In experiments on Tl2TeI6 (P21/c), the optical gap is 1.47 eV (optical). monoclinic Tl2TeI6 (P21/c, no. 14) (geometry: r2SCAN-rVV10) was studied in evGW0, where its computed band gap equals 2.57 eV.
PtSe2 (P-3m1) was studied in optB86b-vdW, where its formation energy equals -0.38 eV/atom.
Measurements on FeGe (P6/mmm) find an ordered moment of 1.67 μB (hexagonal, for Fe, 4.2 K). Within rVV10, hexagonal FeGe is found to have a spin moment of Fe of 1.50 μB.
Experimentally, BaSn5 (P6/mmm) has a = 5.37, c = 7.097 Å (hexagonal, single crystal, 300 K, single-crystal X-ray diffraction). hexagonal BaSn5 (P6/mmm, no. 191) was studied in r2SCAN+D3, where its lattice constant a equals 5.362 Å and its lattice constant c equals 7.150 Å.